* potassium copper fluoride (K2CuF4) (space group No. 14): r2SCAN+rVV10 volume 15.6 Å³ per atom [measured: K2CuF4 (I4/mmm): volume 15.64 Å³/atom (diffraction)]